Calculated properties

According to r2SCAN, Sr2ZrTiO6 (space group Pmm2) has an average volume per atom of 13.3 A^3/atom.
According to PBE, rubidium dihydrogen phosphate (space group No. 11) has an average volume per atom of 14.1 A^3/atom. In the lab, it shows a volume of 13.58 Å³/atom (diffraction).
According to PET-OMat-S+D3(BJ) (machine-learned potential), SnSSe (space group Cm) (-1.6% biaxial strain in the (001) plane) has an average volume per atom of 23.8 A^3/atom.
According to MACE-MPA-0 (machine-learned potential), Cu4Mn4PAs3 (space group Amm2) (remark: not the ground state) has an average volume per atom of 14.0 A^3/atom.
According to PBE, Cd2MgS3 (space group No. 186) (at 4.5 GPa) has an average volume per atom of 23.4 A^3/atom.
At the LDA level, Ti4MgO8 (space group No. 166) shows an average volume per atom of 10.8 A^3/atom.
According to PBE, GaCuAsCl (space group No. 9) (-0.75% uniaxial strain along [010]) has an average volume per atom of 24.2 A^3/atom.
At the PBEsol level, Ga2Al3 (space group Immm) shows an average volume per atom of 16.6 A^3/atom.
At the PBEsol level, In2GeHfO7 (space group No. 8) (-1.5% biaxial strain in the (001) plane) shows an average volume per atom of 13.8 A^3/atom.
At the r2SCAN level, ordered Sn0.25Si0.75O2 (space group No. 42) shows an average volume per atom of 19.9 A^3/atom.
At the PBE+D3(BJ) level, SnNbS3Se (space group No. 156) shows an average volume per atom of 21.2 A^3/atom.
According to PET-MAD-S 1.6 (machine-learned potential), vacancy-ordered double perovskite cesium tellurium chloride (-1.5% uniaxial strain along [110]) has an average volume per atom of 32.3 A^3/atom. Measurements on unstrained Cs2TeCl6 (Fm-3m) find a volume of 31.69 Å³/atom (diffraction).